- zinc-blende ZnSe (F-43m): DFT (LDA) polycrystalline Poisson's ratio ν (Hill average) 0.309, aggregate compressional wave velocity V$_P$ 4.539 km s⁻¹, polycrystalline shear wave velocity 2.386 km s⁻¹, elastic Debye temperature θ$_D$ 284.2 K; vs experiment: Poisson's ratio 0.28 (zinc blende), longitudinal speed of sound 4.58 km/s, transverse speed of sound 2.46 km/s, Debye temperature 278.5 K (from elastic constants, ultrasonic elastic constants at low temperature)
- spinel CdIn2O4 (Fd-3m): DFT-PBE (remark: doubtful) polycrystalline Poisson's ratio ν (Hill average) 0.343, aggregate compressional wave velocity V$_P$ 5.287 km s⁻¹
- cubic perovskite SZO, 4.5 GPa: rVV10 polycrystalline Poisson's ratio ν (Hill average) 0.268, aggregate compressional wave velocity V$_P$ 7.554 km s⁻¹, polycrystalline shear wave velocity 4.252 km s⁻¹, elastic Debye temperature θ$_D$ 581.3 K; vs experiment: SrZrO3 (Pnma) at ambient pressure: Poisson's ratio 0.25
- c-hafnia: DFT (LDA) polycrystalline Poisson's ratio ν (Hill average) 0.310, aggregate compressional wave velocity V$_P$ 6.381 km s⁻¹, polycrystalline shear wave velocity 3.346 km s⁻¹, elastic Debye temperature θ$_D$ 510.6 K; vs experiment: HfO2 (P21/c): Debye temperature 484 K (polycrystal, from elastic constants, from sonic-resonance elastic moduli); HfO2 (phase not stated): Poisson's ratio 0.2
- calcium tungsten oxide CaWO$_3$ (Pm$\bar{3}$m): DFT-PBEsol polycrystalline Poisson's ratio ν (Hill average) 0.392, aggregate compressional wave velocity V$_P$ 6.169 km s⁻¹, polycrystalline shear wave velocity 2.596 km s⁻¹, elastic Debye temperature θ$_D$ 379.7 K
- galena (lead(II) sulfide) (Fm$\bar{3}$m): DFT-PBE polycrystalline Poisson's ratio ν (Hill average) 0.262, aggregate compressional wave velocity V$_P$ 3.616 km s⁻¹, polycrystalline shear wave velocity 2.054 km s⁻¹, elastic Debye temperature θ$_D$ 226.8 K; vs experiment: Poisson's ratio 0.27 (polycrystal), longitudinal speed of sound 3.77 km/s (galena), transverse speed of sound 2.049 km/s (295 K, Voigt-Reuss-Hill average of measured elastic constants), Debye temperature 225 K (NaCl type, calorimetric)
- zinc-blende aluminum nitride: TPSS polycrystalline Poisson's ratio ν (Hill average) 0.249, Vickers hardness predicted by an empirical model 18.30 GPa, aggregate compressional wave velocity V$_P$ 10.60 km s⁻¹, polycrystalline shear wave velocity 6.131 km s⁻¹, elastic Debye temperature θ$_D$ 923.7 K; vs experiment: AlN (P63mc): longitudinal speed of sound 10.45 km/s (ceramic, sintered, 4-6 um grains, 1-2% voids), transverse speed of sound 6.27 km/s (ceramic, density 3.23 g/cm3); AlN (hexagonal, P63mc): Poisson's ratio 0.25 (ceramic), microindentation hardness 12 GPa; AlN (wurtzite, P63mc): Debye temperature 1150 K
- ordered Si$_{0.375}$Ge$_{0.625}$ (P$\bar{4}$3m): DFT (LDA) polycrystalline Poisson's ratio ν (Hill average) 0.206, Vickers hardness predicted by an empirical model 9.167 GPa, aggregate compressional wave velocity V$_P$ 6.072 km s⁻¹, polycrystalline shear wave velocity 3.694 km s⁻¹, elastic Debye temperature θ$_D$ 441.3 K
- cubic perovskite PZO: DFT-PBE polycrystalline Poisson's ratio ν (Hill average) 0.286, aggregate compressional wave velocity V$_P$ 5.764 km s⁻¹, polycrystalline shear wave velocity 3.154 km s⁻¹, elastic Debye temperature θ$_D$ 427.5 K
- cubic SrTiO3 (Pm-3m): LAK polycrystalline Poisson's ratio ν (Hill average) 0.241, aggregate compressional wave velocity V$_P$ 8.120 km s⁻¹, polycrystalline shear wave velocity 4.741 km s⁻¹, elastic Debye temperature θ$_D$ 679.0 K; vs experiment: Poisson's ratio 0.236, longitudinal speed of sound 8.03 km/s (perovskite structure, polycrystal), transverse speed of sound 4.78 km/s (perovskite structure, polycrystal), Debye temperature 515 K (from heat capacity below 9 K, on a single crystal)
- Ba2 O6 Si1 Ti1 (Fm$\bar{3}$m): r2SCAN+D3(BJ) polycrystalline Poisson's ratio ν (Hill average) 0.231, aggregate compressional wave velocity V$_P$ 7.647 km s⁻¹, polycrystalline shear wave velocity 4.522 km s⁻¹, elastic Debye temperature θ$_D$ 658.5 K
- cesium lead triiodide (CsPbI$_3$) (Pm$\bar{3}$m), using the CsPbBr$_3$ cell parameters: vdW-DF2 polycrystalline Poisson's ratio ν (Hill average) 0.360
- Sc3SnN (Pm-3m): DFT-PBEsol polycrystalline Poisson's ratio ν (Hill average) 0.213, aggregate compressional wave velocity V$_P$ 6.646 km s⁻¹, polycrystalline shear wave velocity 4.012 km s⁻¹, elastic Debye temperature θ$_D$ 512.1 K
- barium osmium gallium oxide Ba$_2$OsGaO$_6$ (Fm$\bar{3}$m): DFT (r2SCAN) (remark: not the ground state) polycrystalline Poisson's ratio ν (Hill average) 0.279, aggregate compressional wave velocity V$_P$ 5.991 km s⁻¹, polycrystalline shear wave velocity 3.319 km s⁻¹, elastic Debye temperature θ$_D$ 470.5 K
- tin zirconium oxide SnZrO$_3$ (Pm$\bar{3}$m): PBE+U polycrystalline Poisson's ratio ν (Hill average) 0.298, aggregate compressional wave velocity V$_P$ 6.580 km s⁻¹, polycrystalline shear wave velocity 3.528 km s⁻¹, elastic Debye temperature θ$_D$ 480.7 K
- zinc telluride (ZnTe): DFT-PBE polycrystalline Poisson's ratio ν (Hill average) 0.281, aggregate compressional wave velocity V$_P$ 3.664 km s⁻¹, polycrystalline shear wave velocity 2.022 km s⁻¹, elastic Debye temperature θ$_D$ 217.1 K; vs experiment: Poisson's ratio 0.31, longitudinal speed of sound 3.8 km/s (298 K), Debye temperature 225 K (cubic, single crystal)
- germanium antimonide (GeSb) (Fm$\bar{3}$m): DFT-PBE polycrystalline Poisson's ratio ν (Hill average) 0.283, aggregate compressional wave velocity V$_P$ 3.927 km s⁻¹, polycrystalline shear wave velocity 2.159 km s⁻¹, elastic Debye temperature θ$_D$ 244.8 K
- rock-salt barium selenide (Fm$\bar{3}$m): DFT-PBE polycrystalline Poisson's ratio ν (Hill average) 0.250, aggregate compressional wave velocity V$_P$ 3.649 km s⁻¹, polycrystalline shear wave velocity 2.107 km s⁻¹, elastic Debye temperature θ$_D$ 208.7 K
- gallium antimonide (GaSb): PBEsol+D3(BJ) polycrystalline Poisson's ratio ν (Hill average) 0.260, Vickers hardness predicted by an empirical model 4.920 GPa, aggregate compressional wave velocity V$_P$ 4.170 km s⁻¹, polycrystalline shear wave velocity 2.376 km s⁻¹, elastic Debye temperature θ$_D$ 260.4 K; vs experiment: Poisson's ratio 0.3 (sphalerite), Knoop hardness 450 kgf/mm² (25 g load, orientation-dependent), longitudinal speed of sound 4.3 km/s, transverse speed of sound 2.52 km/s, Debye temperature 266 K (referred to 0 K)
- silicon (Si): rev-vdW-DF2 polycrystalline Poisson's ratio ν (Hill average) 0.206, Vickers hardness predicted by an empirical model 9.834 GPa, aggregate compressional wave velocity V$_P$ 8.748 km s⁻¹, polycrystalline shear wave velocity 5.326 km s⁻¹, elastic Debye temperature θ$_D$ 642.0 K; vs experiment: Poisson's ratio 0.22 (polycrystal, polysilicon), Vickers hardness 12 GPa, longitudinal speed of sound 9 km/s (cubic), transverse speed of sound 5.5 km/s, Debye temperature 658 K (diamond, below 4 K)
- Br6 Rb2 Se1 (Fm$\bar{3}$m), using the K$_2$SeBr$_6$ cell parameters: DFT (r2SCAN) polycrystalline Poisson's ratio ν (Hill average) 0.283, aggregate compressional wave velocity V$_P$ 2.677 km s⁻¹, polycrystalline shear wave velocity 1.474 km s⁻¹, elastic Debye temperature θ$_D$ 153.8 K
- iron (Fe) (Fm$\bar{3}$m): DFT-PBE (remark: doubtful) polycrystalline Poisson's ratio ν (Hill average) 0.298, aggregate compressional wave velocity V$_P$ 7.305 km s⁻¹, polycrystalline shear wave velocity 3.920 km s⁻¹, elastic Debye temperature θ$_D$ 599.6 K; vs experiment: Fe (Im-3m): Poisson's ratio 0.291 (isotropic-solid value), longitudinal speed of sound 5950 m/s (polycrystal, electrolytic), Debye temperature 467 K (bulk Fe, approximate value); Fe (bcc, Im-3m): transverse speed of sound 3.25 km/s (298 K)
- rock-salt NaCl (Fm-3m), on the lattice of AgCl: revPBE polycrystalline Poisson's ratio ν (Hill average) 0.259, aggregate compressional wave velocity V$_P$ 4.632 km s⁻¹, polycrystalline shear wave velocity 2.641 km s⁻¹, elastic Debye temperature θ$_D$ 305.8 K; vs experiment: unstrained NaCl (NaCl type, Fm-3m): Debye temperature 278 K (298 K, diffraction, X-ray Debye-Waller factors); unstrained NaCl (halite, Fm-3m): longitudinal speed of sound 4.6 km/s, transverse speed of sound 2.65 km/s; unstrained NaCl (rocksalt, Fm-3m): Poisson's ratio 0.26
- cadmium sulphide (CdS) (F$\bar{4}$3m), using the CdSe cell parameters: DFT (r2SCAN) polycrystalline Poisson's ratio ν (Hill average) 0.254, aggregate compressional wave velocity V$_P$ 3.726 km s⁻¹, polycrystalline shear wave velocity 2.138 km s⁻¹, elastic Debye temperature θ$_D$ 230.2 K; vs experiment: unstrained CdS (hexagonal, P63mc): Poisson's ratio 0.38 (polycrystal, 293 K); unstrained CdS (hexagonal, point group 6mm, P63mc): transverse speed of sound 1800 m/s (single crystal, shear mode); unstrained CdS (wurtzite, P63mc): longitudinal speed of sound 4.24 km/s, Debye temperature 219 K (0 K)
- intermetallic YZn$_2$ (Fd$\bar{3}$m), using the HfZn$_2$ cell parameters: DFT (r2SCAN) polycrystalline Poisson's ratio ν (Hill average) 0.288, aggregate compressional wave velocity V$_P$ 5.556 km s⁻¹, polycrystalline shear wave velocity 3.030 km s⁻¹, elastic Debye temperature θ$_D$ 398.5 K
- TiNiSi (F-43m): PBE+SOC polycrystalline Poisson's ratio ν (Hill average) 0.253, aggregate compressional wave velocity V$_P$ 7.396 km s⁻¹, polycrystalline shear wave velocity 4.256 km s⁻¹, elastic Debye temperature θ$_D$ 577.5 K
- ordered Sn$_{0.5}$Si$_{0.5}$O$_2$ (F$\bar{4}$3m): DFT-PBEsol polycrystalline Poisson's ratio ν (Hill average) 0.403, aggregate compressional wave velocity V$_P$ 7.323 km s⁻¹, polycrystalline shear wave velocity 2.953 km s⁻¹, elastic Debye temperature θ$_D$ 353.1 K
- rock-salt CaO (Fm-3m): r2SCAN+D3(BJ) polycrystalline Poisson's ratio ν (Hill average) 0.215, aggregate compressional wave velocity V$_P$ 8.300 km s⁻¹, polycrystalline shear wave velocity 5.001 km s⁻¹, elastic Debye temperature θ$_D$ 687.7 K; vs experiment: Poisson's ratio 0.21 (polycrystal, 298 K), longitudinal speed of sound 8.155 km/s (rock salt, 298 K, Hill average of single-crystal constants, ultrasonic pulse), transverse speed of sound 4.93 km/s (rock salt, polycrystal), Debye temperature 654 K (lime, polycrystal, 298 K, from elastic constants, 98% dense)
- Ge1 O3 Sn1 (Pm$\bar{3}$m): vdW-DF-cx polycrystalline Poisson's ratio ν (Hill average) 0.299, aggregate compressional wave velocity V$_P$ 6.630 km s⁻¹, polycrystalline shear wave velocity 3.553 km s⁻¹, elastic Debye temperature θ$_D$ 502.7 K
- cubic perovskite rubidium calcium fluoride: DFT (r2SCAN) polycrystalline Poisson's ratio ν (Hill average) 0.273, aggregate compressional wave velocity V$_P$ 5.283 km s⁻¹, polycrystalline shear wave velocity 2.952 km s⁻¹, elastic Debye temperature θ$_D$ 375.2 K; vs experiment: Poisson's ratio 0.27 (perovskite, 298 K, Hill average of measured single-crystal constants, ultrasonic pulse), longitudinal speed of sound 5.028 km/s (perovskite, 298 K, Hill average of measured single-crystal constants, ultrasonic pulse), transverse speed of sound 2.821 km/s (perovskite, 298 K, Hill average of measured single-crystal constants, ultrasonic pulse), Debye temperature 358.7 K (perovskite (cubic), 298 K, from elastic constants, from room-temperature elastic constants, Hill average, ultrasonic pulse)
- RuAl (P213), on the lattice of RuSi: DFT (LDA) polycrystalline Poisson's ratio ν (Hill average) 0.338, aggregate compressional wave velocity V$_P$ 6.965 km s⁻¹, polycrystalline shear wave velocity 3.444 km s⁻¹, elastic Debye temperature θ$_D$ 492.7 K; vs experiment: unstrained RuAl (Pm-3m): Poisson's ratio 0.28 (polycrystal, experimental column of Table 8)
- cubic cesium tin tribromide: DFT-PBEsol polycrystalline Poisson's ratio ν (Hill average) 0.318, aggregate compressional wave velocity V$_P$ 2.886 km s⁻¹, polycrystalline shear wave velocity 1.491 km s⁻¹, elastic Debye temperature θ$_D$ 147.1 K